With HSE06 hybrid DFT, we obtain for neutral interstitial Ne in AlBaF₆Li [No. 149] (27-atom cell) a calculated widest gap in the density of states around EF of 9.395 eV and a calculated energy separation between the highest filled and lowest empty states of 9.395 eV. Experimentally, undoped CaO6Sr2W (P21/c) has a band gap of 3.6 eV (powder, diffuse reflectance). With PBEsol0, we obtain for a S-on-O substitution (site 1 of 3) in CaO₆Sr₂W [No. 14] (1 in 24) (remark: doubtful: the cell isn't fully relaxed) a calculated widest gap in the density of states around EF of 4.492 eV and a calculated energy separation between the highest filled and lowest empty states of 4.492 eV. With HSE06 hybrid DFT, we obtain for Sb substituting for Ge (site 2 of 7) in Ge7SSe3Te3 [Cm] (1 in 28) a calculated widest gap in the density of states around EF of 0.611 eV and a calculated energy separation between the highest filled and lowest empty states of 0.000 eV. Measurements on undoped Cu2ZnSiS4 (wurtz-stannite, Pmn21) find a band gap of 3.1 eV (indirect, E parallel to c, extrapolated to 0 K). With HSE06 hybrid DFT, we obtain for a Ga-on-Si substitution in wurtz-stannite copper zinc silicon sulfide (1 in 4) a calculated widest gap in the density of states around EF of 2.519 eV and a calculated energy separation between the highest filled and lowest empty states of 0.000 eV. With HSE06 hybrid DFT, we obtain for a Hf-on-Y substitution (8-fold site) in O₇SbY₃ [No. 63] (1 in 12) a calculated widest gap in the density of states around EF of 3.276 eV, a calculated energy separation between the highest filled and lowest empty states of 0.804 eV and a highest spin moment of any atom of 0.205 Bohr magnetons. Calculations on a neutral Cd vacancy defect (site 2 of 3) in ordered Cd₀.₆₂₅Zn₀.₃₇₅S₀.₈₇₅Te₀.₁₂₅ [No. 8] (32-atom cell) with DFT (PBEsol) yield a calculated widest gap in the density of states around EF of 1.019 eV and a calculated energy separation between the highest filled and lowest empty states of 0.000 eV. Calculations on a S-on-O substitution in AuO [No. 88] (1 in 16) with r2SCAN+D3(BJ)-ATM yield a calculated widest gap in the density of states around EF of 0.497 eV and a calculated energy separation between the highest filled and lowest empty states of 0.497 eV. Calculations on Cd12Zn4S4AsSe11 [P3m1] with HSE06 hybrid DFT (remark: doubtful: the cells may be in different spin or electronic states, so their differences needn't come from the stated change) yield a calculated widest gap in the density of states around EF of 1.069 eV. With HSE06 hybrid DFT, we obtain for neutral interstitial H in KNbO₄Rb₂ [No. 121] (32-atom cell) a calculated widest gap in the density of states around EF of 4.177 eV and a calculated energy separation between the highest filled and lowest empty states of 0.000 eV. Calculations on HfSnTe4 [Cmc21] with HSE06+D3(BJ) yield a calculated widest gap in the density of states around EF of 0.430 eV and a calculated energy separation between the highest filled and lowest empty states of 0.430 eV. Calculations on Pb₂S₂SnTe [No. 164] with HSE06 hybrid DFT yield a calculated widest gap in the density of states around EF of 0.585 eV and a calculated energy separation between the highest filled and lowest empty states of 0.585 eV. In the lab, BCuS2 (I-42d) shows a band gap of 3.61 eV (powder, UV-Vis diffuse reflectance). Calculations on chalcopyrite BCuS₂ with DFT (PBEsol) yield a calculated widest gap in the density of states around EF of 1.613 eV and a calculated energy separation between the highest filled and lowest empty states of 1.613 eV. Calculations on YSc3In3N7 [Cm] with DD-r2SCANH yield a calculated widest gap in the density of states around EF of 2.613 eV and a calculated energy separation between the highest filled and lowest empty states of 2.613 eV. With DD-r2SCANH, we obtain for a neutral Fr vacancy (12-fold site) in Fr3IrF6 [Fm-3m] (40-atom cell) (remark: doubtful: the run may have ended in a false, metastable or unconverged electronic or spin state) a calculated widest gap in the density of states around EF of 2.046 eV and a calculated energy separation between the highest filled and lowest empty states of 1.711 eV. With DFT-LDA, we obtain for a Hg-on-Cu substitution (site 1 of 2) in ordered CuIn₀.₅Al₀.₅S₁.₅Se₀.₅ [No. 1] (1 in 8) a calculated widest gap in the density of states around EF of 0.279 eV and a calculated energy separation between the highest filled and lowest empty states of 0.000 eV. With DD-RSH-CAM, we obtain for a Ce-on-Sc substitution in thortveitite-type scandium pyrogermanate (1 in 6) (remark: doubtful) a calculated widest gap in the density of states around EF of 6.385 eV.